Simulation summary

Task: estimate the AM05 result for AlMg (#227) (remark: doubtful).
Answer: density of states within about 0.2 eV of the Fermi energy 0.501 states/eV per atom

Task: estimate the DFT-PBEsol result for a slab model of the (100) surface of Al3CuLa (about 8 Å thick, with Co for the outermost Cu).
Answer: average nearest-neighbour interatomic distance 2.543 Å, height difference Δz between the highest and lowest atoms 6.736 Å and separation between a replacement atom and the closest atom in the rest of the thin film 2.338 Å

In experiments on InN (P63mc), the electron affinity is 5.8 eV (approximate).
Q: What does PBE+D3 give for a (10-10) slab of wurtzite indium(III) nitride (6.1 Å film)?
A: The E_vac − E_CBM is 4.42 eV.

Q: What does DFT (LDA) give for a nanosheet of Pt3S2Se4 (#12) (1 layer)?
A: The theoretical VBM–CBM gap is 1.44 eV.

Q: What does DFT-HSE06 give for a (11-20) slab of Cr2SbTe (#187) (8.0 Å film)?
A: The largest on-site spin moment is 3.869 μ_B.

Q: What does DFT-PBE give for titanium orthosilicate (#65)?
A: The lowest ω_opt(Γ) (< 0 if imaginary) is 40.62 cm-1.

Q: What does DFT-PBE give for a sheet of Bi3SbSe6?
A: The theoretical width of the largest electronic gap close to E_F is 0.736 eV and the theoretical E_gap (HOMO-LUMO) is 0.736 eV.

Task: estimate the PW91 result for BaO9SnSr2Zr2 (#65) (remark: doubtful: it includes the strain energy of another functional's geometry).
Answer: heat of formation -3.02 eV atom⁻¹

Q: What does DFT-PBE give for the (010) surface of FeNiB2 (Amm2) (7.3 Å film)?
A: The density of states within about 0.2 eV of the Fermi energy is 0.560 states/eV per atom, the spin polarisation in the vicinity of the Fermi level is -14.56 % and the largest on-site spin moment is 2.085 μ_B.

Q: What does MACE-MPA-0+D3(BJ) (machine-learned potential) give for ordered Si0.25Ge0.75O2 (#143) (remark: doubtful: the cell and its end members may not have kept one structure)?
A: The ΔH_mix relative to SiO2 (P6322) and GeO2 (P6322) is 3.984 meV atom⁻¹.

As measured, LaZn (Pm-3m) has a volume of 26.37 Å³/atom (diffraction).
Task: estimate the DFT-PBE result for B2 LaZn.
Answer: volume 26.7 A^3/atom

Task: estimate the MACE-MPA-0 (machine-learned potential) result for N substituting for S in CdZnSSe (P3m1) (under -1% of biaxial strain in the (0001) plane (on the ordered crystal's own axes), 1 in 9).
Answer: energy of substitution 2.62 eV